monoclinic I6RbV in C2/m, no. 12 / DFT-PBEsol (remark: doubtful) / lattice parameter b: 7.179 Å
orthorhombic AgAl2Co4Cu in Cmmm, no. 65, (001)-plane biaxial strain: +1.5% / DFT-r2SCAN (remark: doubtful: two programs disagree under PBEsol) / lattice parameter b: 7.301 Å
ScSbTi4O11 in Cm / DFT-r2SCAN / lattice parameter b: 3.695 Å / c: 9.942 Å / mass per unit volume: 4.352 g/cc / average distance from each atom to its closest neighbor: 1.886 Å / conventional unit cell angle β: 131.9 deg / shortest Sc–X distance (X in the first shell): 1.955 Å
orthorhombic HfN3VW in Imm2, no. 44 / DFT-PBEsol (remark: doubtful) / lattice parameter b: 4.148 Å / c: 9.937 Å
Zn2In in Cmcm / DFT-PBEsol (remark: doubtful) / lattice parameter b: 12.72 Å
MgHgSe2 in C2/m / DFT-PBEsol / lattice parameter b: 3.925 Å / c: 6.705 Å / mass per unit volume: 6.586 g/cc / average distance from each atom to its closest neighbor: 2.533 Å / conventional unit cell angle β: 95.44 deg
Re3S5Te in Cm / rVV10 (remark: doubtful) / lattice parameter b: 9.711 Å
orthorhombic Ni2Pd7 in Fmmm, no. 69 / DFT-r2SCAN (remark: doubtful: two programs disagree under PBEsol) / lattice parameter b: 11.31 Å
triclinic ordered GaTe0.5S2.5 in P1, no. 1 / DFT-r2SCAN / lattice parameter b: 6.408 Å / c: 6.772 Å
orthorhombic F6O2PPt in Cmmm, no. 65 / r²SCAN+D3(BJ) (remark: doubtful: two programs disagree under rVV10) / lattice parameter b: 7.709 Å
gamma-tellurium dioxide / DFT-r2SCAN / lattice parameter b: 4.883 Å / c: 8.783 Å / mass per unit volume: 5.574 g/cc / average distance from each atom to its closest neighbor: 1.875 Å / shortest Te–X distance (X in the first shell): 1.859 Å / distance from Te to its farthest first-shell neighbor: 2.178 Å; vs experiment: a = 4.351, b = 4.898, c = 8.576 Å (diffraction, on the paper's own axes); TeO2 (paratellurite, P41212): density 5.9 g/cm³ (single crystal, 293 K)
triclinic ordered InTe0.5S2.5 in P1, no. 1 / DFT-r2SCAN / lattice parameter b: 6.743 Å / c: 6.820 Å / mass per unit volume: 3.707 g/cc / average distance from each atom to its closest neighbor: 2.419 Å / average distance from In to its 4 nearest neighbors: 2.514 Å
monoclinic ZnV2O6 (zinc metavanadate) in C2, no. 5 / DFT-PBEsol / lattice parameter b: 3.606 Å / c: 6.735 Å / mass per unit volume: 3.654 g/cc / average distance from each atom to its closest neighbor: 1.733 Å / conventional unit cell angle β: 95.35 deg / shortest Zn–X distance (X in the first shell): 1.909 Å
orthorhombic Ag5Ge in Amm2, no. 38 / DFT-PBEsol (remark: doubtful) / lattice parameter b: 8.586 Å
orthorhombic SO2 (sulfur dioxide) in Ama2, no. 40 / DFT-PBEsol (remark: doubtful) / lattice parameter b: 7.767 Å / c: 4.653 Å
monoclinic AgGa2NaS2Te2 in C2, no. 5 / DFT-r2SCAN (remark: doubtful: two programs disagree under PBEsol) / lattice parameter b: 10.65 Å / ⟨dNN⟩ (Ga site, 2-fold coordination): 2.305 Å